Simulation summary

ZrS2, sheet | HSE06 | calculated smallest direct gap 2.581 eV
MoSe2, sheet | HSE06@PBE | calculated band gap 2.0 eV
B3 ZnO | rigid-ion Morse (force field) | volume 12 Å³/atom [observed: ZnO (P63mc): volume 11.80 Å³/atom (diffraction)]
ordered AlSb0.5As0.5 (P-4m2, No. 115), 1/1 SL | PBEsol | calculated band gap 0.6 eV